Computed values

- α-silver gallium oxide, (0001) plane strained biaxially by -2%: r2SCAN ΔE vs. the undeformed cell 10.52 meV/atom, ⟨σ$_{∥}$⟩ (tension positive) -7.122 GPa
- Cs$_{2}$AuAs (space group Cmcm, No. 63): evGW0@r2SCAN calculated minimum direct band gap 1.869 eV
- spinel silicon nitride, (111) plane strained biaxially by +3%: PBEsol minimum optical phonon frequency ω$_{min}$ at the Γ point (imaginary modes negative) 289.7 1/cm
- CdS (space group P63mc), at 3 GPa: PBEsol (remark: doubtful) relative permittivity ε$_{r}$ (electronic contribution, averaged over directions) 6.346, directionally averaged long-wavelength refractive index 2.519 [measured: CdS (phase not stated) at ambient pressure: refractive index 2.5 (average over directions); CdS (wurtzite, P63mc) at ambient pressure: electronic permittivity 5.2 (298 K)]
- NaSr$_{2}$SbO (space group P4/mmm, No. 123): r2SCAN a-axis lattice constant 5.092 angstrom, c lattice constant 4.769 angstrom, calculated density 4.511 g cm⁻³, average nearest-neighbor distance ⟨d$_{NN}$⟩ 2.670 angstrom
- CsKBe$_{2}$Br$_{6}$ (space group Cm, No. 8): DD-RSH-CAM calculated VBM–CBM gap 7.54 eV
- Pt$_{5}$S$_{3}$Se$_{5}$Te$_{2}$ (space group P3m1, No. 156), 4 GPa: r2SCAN+D3(BJ) calculated VBM–CBM gap 0.00 eV
- ZrVP (space group P$\bar{6}$2m, No. 189): PBEsol cell volume per atom 15.0 Å³/atom [measured: ZrVP (Pnma): volume 15.39 Å³/atom (diffraction)]